First-principles data

Q: What does r2SCAN+D3(BJ) give for In₃Ga₂P₃As₂ (112̄0) (R3m) (8.2 Å film)?
A: The conduction band minimum below the vacuum level is 3.89 eV.

Q: What does rev-vdW-DF2 give for a free-standing 2D crystal of 2H-tungsten(IV) sulfide (1 layer)?
A: The conduction band minimum below the vacuum level is 4.01 eV.
In the lab, WS2 (R3m) shows an electron affinity of 3.62 eV (film, 1 layer, inverse photoemission with UPS).